Simulation summary

orthorhombic InS (Pnnm), (010)-oriented surface, 10.7 Å slab | GGA-PBEsol | workfunction: 4.3 eV
cubic BaF2 (Fm-3m), neutral Li interstitial, 24-atom cell | r²SCAN | calculated widest DOS gap near the Fermi level EF: 6.422 eV | calculated highest occupied to lowest unoccupied eigenvalue gap: 0.645 eV; vs lab value: undoped BaF2 (Fm-3m): band gap 10.5 eV
Si4GeC3 (Cm), neutral Si on the Ge site, 32-atom supercell | GGA-PBE | electronic DOS in a window of about ±0.4 eV centered on the Fermi energy: 0.122 states/eV per atom
In6Te4SeS (Cm) | SevenNet-l3i5+D3(BJ) (machine-learned potential) | shear modulus (VRH average): 11.15 GPa | polycrystalline Young's modulus (Hill): 29.11 GPa | max. Γ phonon freq. (computed cell): 221.9 cm-1 | E_mix (ref. In6Se5S and In6Te5S, both Cm): 4.997 meV atom⁻¹ | νH: 0.305
MnFeCl4 (C2/m), nanosheet, 2 monolayers | rev-vdW-DF2 | cleaving energy: 0.2 J/m^2
MgSnS2 (P4/mmm), (110)-oriented surface, 11.2 Å slab | GGA-PBEsol | E_vac − E_VBM: 3.5 eV
ordered InSb0.75As0.25 (P-43m) | PBE+D3(BJ) | max. Γ phonon freq. (computed cell): 192.1 cm-1 | E_mix (ref. InSb and InAs, both F-43m): 14.72 meV atom⁻¹
zinc-blende AlSb | PET-MAD-S 1.6 (machine-learned potential) | volume per atom: 30 Å³ per atom; vs lab value: volume 28.86 Å³/atom (diffraction)
RuCoSi4 (C2/m) | MACE-MPA-0 (machine-learned potential) | bulk elastic modulus: 167 GPa
SrPd2Ge2 (I4/mmm), Si substitutional on Ge, site fraction 1/10 | r²SCAN | electronic DOS in a window of about ±0.4 eV centered on the Fermi energy: 0.515 states/eV per atom
Y4InN5 (Immm) | HSE06@PBE | calculated minimum vertical band gap: 2.027 eV
cubic TiH2, (111)-oriented surface, 7.7 Å slab | GGA-PBEsol | electronic DOS in a window of about ±0.2 eV centered on the Fermi energy: 0.769 states/eV per atom
Sc (Fm-3m), (111)-oriented surface, 8.1 Å slab | LDA | electronic DOS in a window of about ±0.2 eV centered on the Fermi energy: 1.979 states/eV per atom
AlIn3BP5 (Cm) | SevenNet-0 (machine-learned potential) | transverse sound velocity vt of the polycrystalline aggregate: 2.506 km/s | Debye temperature from elastic constants: 301.0 K
GeYSbTe4, As substitutional on Te (next to 3 Ge and 3 Sb) in a sheet, site fraction 1/16 | LDA (remark: doubtful) | workfunction: 6.1 eV
Ge3Sn3N8 (C2), neutral H interstitial, 28-atom cell, from the pure elements | PET-OMat-S+D3(BJ) (machine-learned potential) | formation energy E_f: -0.2 eV
WVS4 (P-6m2), P substituting for S (next to 3 W), 1 in 16 | PBE+D3(BJ) | electronic DOS in a window of about ±0.4 eV centered on the Fermi energy: 0.408 states/eV per atom | spin polarization near EF: -19.28 % | net μ_spin per cell: 3.026 μB | max. atomic spin moment ms: 0.726 μB
Zr2SnPtS8 (C2/m), nanosheet, layer number N = 1 | HSE | calculated energy band gap: 1.8 eV
1T-HfS2 (P-3m1) | SevenNet-l3i5+D3(BJ) (machine-learned potential) | volume per atom: 22 Å³ per atom
ε-InSe (P-6m2), neutral In vacancy (site 2 of 2), supercell of 32 atoms, under selenium-rich conditions | PBE+D4 (remark: doubtful: it includes the strain energy of another functional's geometry) | formation energy E_f: 1.6 eV
K3AuO (Pm-3m) | HSE06+D3(BJ) | calculated energy band gap: 1.5 eV
ordered Si3.5GeSn1.5C (Cm) | PET-MAD-S 1.6 (machine-learned potential) | bulk elastic modulus: 82 GPa
ordered PbSe0.5Te0.5 (R-3m) | GGA-PBE | length of lattice vector a: 4.516 Å | lattice parameter c: 22.13 Å | calculated density: 7.915 g/cc | avg. NN distance rNN: 3.161 Å | shortest nearest-neighbor distance: 3.126 Å
CuPt-type In0.5Ga0.5P, (11-20)-oriented surface, 7.9 Å slab | GGA-PBEsol | EA: 4.1 eV